Simulation summary

When Ba2BiFeO6 [Fm-3m] is calculated with r2SCAN+U, the single-crystal elastic constant C11 is 237 GPa, the single-crystal elastic constant C12 is 93.0 GPa and the single-crystal elastic constant C44 is 92.6 GPa. We ran r²SCAN on silver thioarsenate [I-42m] and found that its band gap pressure coefficient is 30.4 meV/GPa, its calculated band-gap deformation potential dE_g/d ln V is -1.74 eV, its calculated V(∂Eg^dir/∂V) is -1.10 eV and its bulk modulus B is 57.2 GPa. When Sr3Fe2IrO9 [C2/m] is calculated with r2SCAN+U, the band gap pressure coefficient is -15.0 meV/GPa, the calculated band-gap deformation potential dE_g/d ln V is 2.35 eV, the calculated V(∂Eg^dir/∂V) is 2.46 eV, the volume scaling exponent of the magnetic moment is 0.20 and the bulk modulus B is 157 GPa. When LaSc2P3 [P-3m1] is calculated with r²SCAN, the ħω_p is 2.00 eV, the √⟨v_F²⟩ is 5.76 ×10⁵ m/s, the bulk resistivity × electron mean free path is 71.6 ×10⁻¹⁶ Ω m², the smallest principal plasma frequency is 1.99 eV, the maximum plasma frequency is 2.04 eV and the best-axis ρλ is 69.6 ×10⁻¹⁶ Ω m². When Cr5B2P [I4/mcm] is calculated with r²SCAN, the Cr 3d projected DOS at the Fermi level (states/eV per Cr atom) is 0.98, the B 2p projected DOS at the Fermi level (states/eV per B atom) is 0.058 and the P 3p projected DOS at the Fermi level (states/eV per P atom) is 0.034. We ran r2SCAN+U on NiMn5O4(BO3)2 [Pmc21] and found that its distance to the convex hull is 12 meV per atom and its theoretical density is 4.69 g cm⁻³. We ran r2SCAN shifted to the HSE06 gap on Cd2(BO3)F [Pnma] and found that its photon energy at which the direct absorption coefficient reaches 1 μm⁻¹ is 4.57 eV, its calculated optical absorption onset relative to Eg is 1.07 eV, its photon energy at which the direct absorption coefficient reaches 10 μm⁻¹ is 5.74 eV, its α at 589 nm (direct transitions only) is 0.00 per μm and its ideal solar conversion efficiency of a 0.5 micron thick PV cell without phonon-assisted absorption is 0.0 %. We ran r²SCAN on CaCuGa4 [Cmcm] and found that its D(EF) is 0.24 per eV per atom. We ran r²SCAN on Th2(BO4)(PO4) [P21/c] and found that its single-crystal elastic constant C46 is -6.9 GPa. We ran r²SCAN on K2LaPuO4 [P2/m] and found that its total magnetic moment per atom is 0.0 Bohr magnetons per atom. Experiment gives Cu(C2SO4F3)2·4H2O (P-1) a volume of 11.55 Å³/atom (293 K, diffraction). When Cu(C2SO4F3)2·4H2O [P-1] is calculated with r2SCAN+rVV10, the mean atomic volume is 10 Å³/atom. When Mo3MnB4 [Pmm2] is calculated with r²SCAN, the mean Bader charge on molybdenum atoms is 0.75 e, the mean Bader charge on manganese atoms is 0.75 e and the mean Bader charge on boron atoms is -0.75 e.